DFT results

According to DFT (PBEsol), HfTiO4 in P-4m2 (remark: doubtful) has a m_h* (harmonic average over directions) of 1.143 m0.
According to DFT-LDA, KInTe2 in I4/mcm has a volume per atom of 31.7 A^3/atom. When KInTe2 (I4/mcm) is measured, the volume is 33.53 Å³/atom (diffraction).
At the r2SCAN meta-GGA level, LiNi2Sn in Fm-3m shows a density of states N(E) averaged over approximately E_F ± 0.2 eV of 0.598 states/eV per atom and an average Fermi velocity of 5.460 10⁵ m/s.
According to DFT (PBEsol), Al8As7Sb in Pm (+2% biaxial strain in the (001) plane, other dimensions held) has a theoretical smallest valence-to-conduction band gap at the same k-point of 1.053 eV.
At the SCAN level, PdSi in Pm-3m (remark: doubtful: it includes the strain energy of another functional's geometry) shows a formation energy from the elements of -0.27 eV per atom. Measurements on PdSi (Pnma) find a formation enthalpy of -57.7 kJ/mol (298 K).
At the DFT (PBEsol) level, TaVCN in R3m shows a volume per atom of 9.8 A^3/atom.
According to SevenNet-l3i5 (machine-learned potential), CdZnSnO4 in Pmma has an arithmetic mean of the Voigt and Reuss shear moduli of 46.59 GPa and a Hill Young's modulus E_H of 125.2 GPa.
At the DFT-LDA level, YScGaN3 in Imm2 shows a theoretical E_gap of 0.84 eV.
At the LAK level, Ruddlesden-Popper Sr2SnO4 in I4/mmm shows a theoretical E_gap of 3.46 eV. Measurements on Sr2SnO4 (Cmce) find an optical gap of 4.6 eV (roughly, at an unstated temperature, by optical absorption).
At the PET-OMAD-S (machine-learned potential) level, HfSiO4 in Cmmm (-1% biaxial strain in the (001) plane) (remark: without LO-TO splitting) shows a highest phonon wavenumber at q = 0 (without LO–TO splitting) of 870 cm^-1. Measurements on unstrained HfSiO4 (I41/amd) find a highest zone-centre phonon of 1022 cm⁻¹ (powder, Raman spectroscopy).
According to HSE06@PBE, Ga2AlN3 in P3m1 has a theoretical smallest valence-to-conduction band gap at the same k-point of 3.769 eV. In experiments on Ga2AlN3 (alloy, P63mc), the band gap is 4.09 eV (film, photoluminescence peak).
According to DFT-LDA, BAs in P6_3/mmc (remark: without LO-TO splitting) has a highest phonon wavenumber at q = 0 (without LO–TO splitting) of 847 cm^-1. In experiments on BAs (zinc blende, F-43m), the highest zone-centre phonon is 698 cm⁻¹ (single crystal, 294 K, Raman spectroscopy).
At the r2SCAN meta-GGA level, MnNi2Zn in Pmmm shows a theoretical E_gap of 0.00 eV.
According to PET-OMat-S+D3(BJ) (machine-learned potential), Ga4AlAs5 in Cm has a lowest optical phonon frequency at Γ (imaginary shown as negative) of 64.69 cm^-1.
According to PET-OMat-S (machine-learned potential), V4C3N in Pm-3m has an arithmetic mean of the Voigt and Reuss shear moduli of 196.4 GPa, a Hill Young's modulus E_H of 478.2 GPa, an elastic tensor component C11 of 586.5 GPa, an elastic tensor component C12 of 129.5 GPa and an elastic tensor component C44 of 177.6 GPa.
At the r2SCAN meta-GGA level, FeNi in Pm-3m shows a volume per atom of 11.5 A^3/atom. Measurements on FeNi (P4/mmm) find a volume of 11.49 Å³/atom (diffraction).
According to DFT (PBEsol), Pb5STe4 in C2/m has a formation energy from the elements of -0.41 eV per atom.
At the r2SCAN meta-GGA level, B1 TiC shows an a-axis length of 4.333 Å, a density ρ of 4.889 g/cc, an average nearest-neighbor distance of 2.167 Å, a distance from titanium to the closest atom in its first coordination shell of 2.167 Å and a longest Ti bond length in the first coordination shell of 2.167 Å. As measured, TiC (Fm-3m) has a = 4.322 Å (298 K, powder XRD) and a density of 4.92 g/cm³ (face centered cubic).
According to DFT (PBEsol), FePt3 in P4/mmm (-0.8% uniaxial strain along [001]) has a density of states N(E) averaged over approximately E_F ± 0.4 eV of 0.943 states/eV per atom, a highest spin magnetic moment among all atomic sites of 3.223 μB, a strain-induced change in total energy of 0.591 meV atom⁻¹ and a uniaxial normal stress (compression negative) of -1.571 GPa. Experiment gives unstrained FePt3 (Pm-3m) an ordered moment of 3.3 μB (for Fe, neutron diffraction).
At the PBE+D3(BJ) level, Al3PAs2 in P3m1 (remark: without LO-TO splitting) shows a highest phonon wavenumber at q = 0 (without LO–TO splitting) of 435 cm^-1.
According to vdW-DF-C09, LuAu2In in Fm-3m has a density of states N(E) averaged over approximately E_F ± 0.2 eV of 0.397 states/eV per atom and an average Fermi velocity of 9.012 10⁵ m/s.
At the DFT (PBE) level, Ir2ZnC2 in I4/mmm (on the lattice of Ir2ZnB2) shows a density of states N(E) averaged over approximately E_F ± 0.2 eV of 0.369 states/eV per atom.
At the PET-MAD-S 1.6 (machine-learned potential) level, HfZrGe4Si2O16 in C2/m (-0.75% biaxial strain in the (001) plane) shows a strain-induced change in total energy of 1.341 meV atom⁻¹ and a half-trace of the in-plane stress tensor (compression negative) of -2.908 GPa.
At the SevenNet-0 (machine-learned potential) level, Ba2OTe in R-3m (+1.5% biaxial strain in the (11-20) plane) shows a strain-induced change in total energy of -0.103 meV atom⁻¹ and a half-trace of the in-plane stress tensor (compression negative) of -0.008 GPa.